{"compound": "alpha-MoB2", "space_group": "P6/mmm, #191", "method": "PBEsol", "bulk modulus [GPa]": 320, "expt.": "bulk modulus 317 GPa (powder, synchrotron XRD in a diamond anvil cell to 32.1 GPa)"}
{"compound": "TiInN2 (titanium indium nitride)", "space_group": "P4/nmm, #129", "system": "superlattice period 2 + 2", "method": "PET-MAD-S 1.6 (machine-learned potential)", "volume [Å³/atom]": 11.2}
{"compound": "Ba-Bi compound BaBi3", "space_group": "Pm-3m, #221", "method": "PET-OMAD-S (machine-learned potential)", "volume [Å³/atom]": 32.4}
{"compound": "GaN (gallium nitride)", "system": "in the unit cell of AlN", "method": "PBE0", "calculated band gap [eV]": 4.59, "expt.": "unstrained GaN (wurtzite, P63mc): band gap 3.42 eV (300 K)"}
{"compound": "Ca2PI", "space_group": "R-3m", "system": "-2.4% biaxial strain in the (11-20) plane", "method": "PBEsol+D3(BJ)", "hole mass (harmonic mean over directions) [m_e]": 0.623}
{"compound": "rutile SnO2", "system": "(001) plane strained biaxially by +0.75%", "method": "PBEsol", "lattice constant a [Å]": 4.806, "lattice constant c [Å]": 3.197, "density [g/cm³]": 6.778, "mean distance to the nearest neighbour [Å]": 2.071, "shortest distance from O to its first shell of neighbours [Å]": 2.071, "longest distance from O to its first shell of neighbours [Å]": 2.082, "expt.": "unstrained SnO2 (P42/mnm): a = 4.74, c = 3.187 Å (powder, room-temperature XRD), density 6.95 g/cm³ (298 K)"}
{"compound": "AlP3N4", "space_group": "P-43m, #215", "method": "MS2", "density of states within about 0.2 eV of the Fermi level [states/eV per atom]": 0.304}
{"compound": "NaLi3I4", "space_group": "Pm-3m", "method": "PBEsol", "shear modulus (Hill average) [GPa]": 12.80, "Young's modulus (Hill average) [GPa]": 31.89, "highest zone-centre vibration of the computed cell [cm⁻¹]": 182.4, "energy of mixing from NaI and LiI in the Fm-3m structure [meV/atom]": 21.58, "Poisson's ratio (Hill average)": 0.245, "longitudinal speed of sound in a polycrystal [km/s]": 3.033}
{"compound": "LaGeSi", "space_group": "P6_3/mmc, #194", "method": "PET-OMAD-S (machine-learned potential)", "volume [Å³/atom]": 22.0}
{"compound": "Zr4Al2CN", "space_group": "P-3m1", "method": "PET-MAD-S 1.6 (machine-learned potential)", "elastic constant C44 [GPa]": 101.9, "Poisson's ratio (Hill average)": 0.190, "longitudinal speed of sound in a polycrystal [km/s]": 6.813, "transverse speed of sound in a polycrystal [km/s]": 4.217, "elastic Debye temperature [K]": 539.7}
{"compound": "GaBP2", "space_group": "P3m1, #156", "system": "at 3 GPa", "method": "r2SCAN+rVV10", "volume [Å³/atom]": 15.3}
{"compound": "GaAlP2 (gallium aluminum phosphide)", "space_group": "P-4m2, #115", "system": "under biaxial strain of +3.6% in the (110) plane, other dimensions fixed", "method": "optB88-vdW", "mean electron mass [m_e]": 0.18}